Computed values

BiCu$_3$Ni$_4$O$_{12}$ (space group No. 204); r²SCAN; shear modulus 96 GPa; modulus of elasticity 251 GPa
KPt4O8 (space group C2/m); HSE; formation energy per atom -0.62 eV atom⁻¹
Ba$_4$Nb$_2$O$_9$ (space group No. 176); r2SCANh (remark: without LO-TO splitting); ω$_{max}$(Γ) 808 cm^-1
barium yttrium oxide (space group No. 62); Boltzmann equation in r2SCAN; fraction of the phonon thermal conductivity carried by interband tunneling at 300 K (r2SCAN BTE) 7.13 %; lattice thermal conductivity anisotropy ratio κ$_{max}$/κ$_{min}$ at 300 K (BTE, r2SCAN) 2.55; κ$_{lat}$ along the lowest-conductivity axis (T = 300 K, BTE, r²SCAN) 3.39 W/mK; mode-averaged phonon linewidth normalized by frequency at 300 K with the r2SCAN meta-GGA 2.1 %; r2SCAN BTE lattice thermal conductivity at 300 K, averaged over x, y and z 5.34 W/mK [lab value: thermal conductivity = 3.9 W/(m K) (polycrystal, 88% dense, 298 K, laser flash with Neumann-Kopp heat capacity)]
sulvanite-type copper vanadium telluride; r²SCAN; magnetic moment per atom 0.00 μ_B/atom
Ge2Se3 (space group R-3m); vdW-DF3-opt2; mass per unit volume 5.73 g/cm^3; decomposition energy (negative if stable) 17 meV atom⁻¹; N(E$_F$) 0.46 per eV per atom
Ag$_3$O (space group No. 162); r²SCAN; mass per unit volume 9.23 g/cm^3; decomposition energy (negative if stable) -16 meV atom⁻¹; N(E$_F$) 0.14 per eV per atom
ScInS$_3$ (space group No. 36), (010)-oriented surface; r2SCAN+rVV10; E$_{vac}$ − E$_{VBM}$ 6.74 eV
9R-barium germanate, temperature: 300, mass of: Ge, mass: 28.1; Boltzmann equation in r2SCAN, with Ge's mass set to 28.1; coherence fraction κ$_C$/(κ$_P$ + κ$_C$) at 300 K from r2SCAN BTE calculations with one element's mass modified 8.90 %; four-phonon scattering fraction for heat-carrying modes at 300 K from the Boltzmann transport equation with r2SCAN and an altered atomic mass for one element 6.5 %; κ-weighted median phonon MFP at 300 K with mass substitution on one element (Boltzmann transport, r2SCAN meta-GGA) 29.4 nm; a-axis lattice thermal conductivity κ$_{lat}$ at 300 K with mass substitution on one element (r2SCAN, phonon BTE) 4.99 W/mK; phonon thermal conductivity along the b axis at T = 300 K from r²SCAN Boltzmann transport calculations with the mass of one atomic species modified 4.99 W/mK; lattice thermal conductivity along the c axis at 300 K (BTE, r2SCAN, one element's mass modified) 7.14 W/mK
LiRhS$_2$ (space group No. 164); r2SCANh; theoretical smallest direct gap 2.03 eV; mass per unit volume 4.61 g/cm^3; decomposition energy (negative if stable) -23 meV atom⁻¹
MgIn2GeN4 (space group Pmn21), temperature: 300, bands: hse06, carriers: holes, doping: 19; r2SCAN's bands fitted to HSE06's (with spin-orbit coupling); E$_{CBM}$ − E$_{VBM}$ of the bands used (HSE06+SOC) 2.22 eV
spinel zinc ferrite (space group No. 227), temperature: 300; r2SCAN+U; 4-phonon to total scattering rate ratio τ$_{4ph}$⁻¹/τ$_{tot}$⁻¹ for heat-carrying modes (phonon BTE, r2SCAN+U, 300 K) 5.9 %; thermal-conductivity-weighted median phonon mean free path Λ$_{50}$ at 300 K (Boltzmann transport, r2SCAN with Hubbard U) 169.1 nm
Ta$_5$Mo (space group No. 123); r²SCAN; K$_0$ 213 GPa
Ag$_2$HgGeTe$_3$S (space group No. 8), (010)-oriented surface; r2SCAN+rVV10; surface energy γ 0.44 J/m2
Mn$_4$Co$_3$ (space group No. 148); r²SCAN; largest site-resolved magnetic moment 3.44 Bohr magnetons; spontaneous magnetization 1.83 T; Fermi-level spin polarization magnitude 85 %; energy of the lowest non-ferromagnetic order relative to the ferromagnetic state -116 meV per magnetic atom
BiNiO(AsO$_4$) (space group No. 2), (1$\bar{1}$1)-oriented surface; r²SCAN; surface energy γ 0.66 J/m2